Calculated properties

At the r²SCAN level, GaAlNSb (Pmm2) shows a formation energy of -0.20 eV/atom.
According to DFT-LDA, Sc7InN8 (Cmmm, orthorhombic) has a volume of 11.1 Å³/atom.
According to PET-OMat-S (machine-learned potential), MgCdZn2O4 (Pm, monoclinic) ((100) in-plane biaxial strain of +2%) has a volume of 13.5 Å³/atom.
According to DFT-LDA, K2TaNbO6 (P4/mmm) (remark: doubtful) has a mean electron effective mass of 0.39 m_e.
According to GGA-PBEsol, HfSiO4 (F-43m, cubic) (at the lattice parameters of TiSiO4) has a static dielectric constant of 3.9. Measurements on unstrained HfSiO4 (I41/amd) find a static permittivity of 9.71 (powder, LCR meter at 1 MHz).
At the LAK level, Co2CuAl2 (I4/mmm, tetragonal) (remark: doubtful: it includes the strain energy of another functional's geometry) shows a formation energy of -0.22 eV/atom.
According to GGA-PBEsol, Sc2PCl3 (P4/mmm) (+3% uniaxial strain along [110]) has a volume of 22.2 Å³/atom.
At the PBE+D3(BJ) level, HfCl4 (P2/c) shows a lowest optical phonon at the zone centre (negative if imaginary) of 39.49 cm⁻¹, a mean electronic relative permittivity of 3.241 and a long-wavelength refractive index (mean over directions) of 1.800.
At the GGA-PBE level, MgZnO2 (Cm, monoclinic) (Cm-type order, 50% pairs of dissimilar atoms) shows an energy relative to the Cm order with 56% unlike pairs of 1.181 meV/atom.
At the GGA-PBEsol level, wurtzite GaP (P63mc, hexagonal) shows a bulk modulus of 85 GPa. In experiments on GaP (F-43m), the bulk modulus is 88.3 GPa.
According to GGA-PBE, Ca3Tb4Mn4Sn13 (P4/m) has a formation energy of -0.38 eV/atom.
At the WC level, TaZr2N3 (I4/mmm, tetragonal) (remark: doubtful: it includes the strain energy of another functional's geometry) shows a formation energy of -1.85 eV/atom.